Computed values

| formula | space group | system | method | remark | result | lab value |
|---|---|---|---|---|---|---|
| WS$_2$ | - | neutral vacancy on the sulfur sublattice (V$_{S}$) in a sheet, 36 atoms/cell | DFT (LDA) | - | valence band maximum below the vacuum level 5.97 eV | - |
| Ni$_3$Mo(100) surface | Pmmn, No. 59 | slab thickness = 8.4 Å | EAM (force field) | - | specific surface energy 1.69 J m-2 | - |
| Ba2TiMnSb4 | I-4m2 | (100) surface, 4.4 Å film | DFT-PBE | - | specific surface energy 0.58 J m-2 | - |
| NiCoSi$_4$ | P4/mmm, No. 123 | - | DFT-PBE | - | density of states within about 0.2 eV of the Fermi energy 0.186 states/eV per atom | - |
| wurtzite BAs | P63mc | neutral As vacancy, 36-atom cell | DFT-PBEsol | - | average outward relaxation of the first-neighbor shell around the defect 0.101 angstrom; maximum host-atom displacement Δr$_{max}$ 0.112 angstrom | - |
| Ta2CS | - | (11-20) film, about 8 Å thick (on the ordered crystal's own axes), with N for the outermost C | DFT-PBEsol | - | density of states within about 0.2 eV of the Fermi energy 0.513 states/eV per atom | - |
| HfZrTa2O8 | I-4 | - | MACE-MPA-0 (machine-learned potential) | - | volume per atom 11.5 A^3/atom | - |
| ZnHgS$_2$ | P3m1, No. 156 | cadmium incorporated on the zinc sublattice (Cd$_{Zn}$), on 1 of 9 sublattice sites | DFT-PBEsol | - | calculated maximum gap around the Fermi energy 0.365 eV; calculated HOMO-LUMO energy gap ΔE$_{HL}$ 0.365 eV | - |
| CdSiCTe | P3m1, No. 156 | aluminum incorporated on the silicon sublattice (Al$_{Si}$), on 1 of 9 sublattice sites | DFT-PBEsol | - | density of states within about 0.4 eV of the Fermi energy 0.255 states/eV per atom | - |
| Sn$_2$Hf$_4$SiGeO$_{16}$ | P$\bar{4}$m2, No. 115 | - | DFT (r2SCAN) | - | volume per atom 12.1 A^3/atom | - |
| BN | - | Si substituting for N in a sheet, 1 in 16 | DFT-PBEsol | doubtful | E$_{vac}$ − E$_{CBM}$ 4.56 eV | - |
| AlInCu$_2$O$_4$(010) surface | C2/m, No. 12 | slab thickness = 4.6 Å | RPBE | - | valence band maximum below the vacuum level 4.37 eV | - |
| hcp Ru | - | - | PET-OMAD-S (machine-learned potential) | - | volume per atom 13.3 A^3/atom | volume 13.57 Å³/atom (diffraction) |
| InGaSeTe | P3m1 | I substituting for Te (next to 3 Ga), 1 in 8 | DFT (LDA) | doubtful: it includes the strain energy of another functional's geometry | energy of substitution 0.28 eV | - |
| W$_2$S$_3$Te | Pmc2$_1$, No. 26 | - | PBE+D3(BJ) | - | orientationally averaged effective hole mass (harmonic average) 0.835 m₀ | - |
| Mg$_6$SbAs$_3$ | Cm, No. 8 | neutral vacancy on the magnesium sublattice (V$_{Mg}$) (site 1 of 6), 30 atoms/cell | mBJ | doubtful | M$_{tot}$ per cell 0.274 μB; largest atomic spin magnetic moment 0.023 μB | - |
| Sn$_2$Mn(101) surface | I4/mcm, No. 140 | slab thickness = 4.1 Å | DFT (r2SCAN) | - | magnetic moment per atom 1.11 μ_B/atom | - |
| inverse Heusler CoMn$_2$Si(110) surface | F$\bar{4}$3m, No. 216 | slab thickness = 7.9 Å | DFT (r2SCAN) | doubtful | WF 4.61 eV | - |
| TiZr$_2$HfSO$_7$ | C2, No. 5 | - | DFT-PBEsol | - | volume per atom 14.6 A^3/atom | - |
| galena (PbS) | Fm-3m | (110) surface, 10.4 Å film | DFT-PBE | doubtful: it includes the strain energy of another functional's geometry | specific surface energy 0.52 J m-2 | - |
| AlGaTi$_6$C$_2$ | P4/mmm, No. 123 | - | DFT-PBEsol | - | cell length a 4.132 angstrom; c-axis lattice parameter 8.263 angstrom | - |
| Ag$_2$PtIr | Pmm2, No. 25 | - | DFT-PBE | - | volume per atom 16.2 A^3/atom | - |
| Ni$_5$Pt$_3$Si$_8$ | Pm, No. 6 | gold incorporated on the nickel sublattice (Au$_{Ni}$) (site 5 of 5), on 1 of 10 sublattice sites | DFT (r2SCAN) | doubtful: it includes the strain energy of another functional's geometry | energy of substitution 1.75 eV | - |
| CuPtO$_2$(110) surface | Pmna, No. 53 | slab thickness = 4.9 Å | DFT-PBE | doubtful: it includes the strain energy of another functional's geometry | specific surface energy 1.15 J m-2 | - |